Calculated properties

Calculations on CrYF₆ in R3̄ with r²SCAN yield a volume of 15.1 A^3/atom. With PBE, we obtain for GaAgSeS in Pna2₁ a volume of 23.9 A^3/atom. Calculations on Mn3BC in Cmcm with r²SCAN yield a volume of 9.6 A^3/atom. With r2SCAN+rVV10, we obtain for InAgSiS₄ in I4̄ a volume of 23.6 A^3/atom. With r²SCAN, we obtain for RuCoFeGe in F4̄3m a volume of 12.5 A^3/atom. Calculations on K3Ni2Cl2F5 in I4/mmm with r2SCAN+U yield a volume of 16.4 A^3/atom. With r²SCAN, we obtain for GaInCdTe₄ in I4̄ a volume of 34.3 A^3/atom. With r²SCAN, we obtain for Nb₄SrO₆ in P4/mmm a volume of 12.8 A^3/atom. With r²SCAN, we obtain for LaMnO₄B in Pnma a volume of 12.2 A^3/atom. With r²SCAN, we obtain for PdFe₃ in Fm3̄m a volume of 12.9 A^3/atom. Experimentally, PdFe3 (Pm-3m) has a volume of 13.91 Å³/atom (diffraction). Calculations on K9V2P4F5 in I4mm with r²SCAN yield a volume of 25.6 A^3/atom. With r²SCAN, we obtain for Heusler SnTiRu₂ a volume of 15.3 A^3/atom.